AlTaO4 in C2/m, no. 12
functional: Boltzmann equation in r2SCAN
mean lattice thermal conductivity in r2SCAN at 300 K: 17.8 W/(m K)
measured: thermal conductivity 3.9 W/(m K) (polycrystal, 94.5% dense, 298 K, laser flash with DSC heat capacity)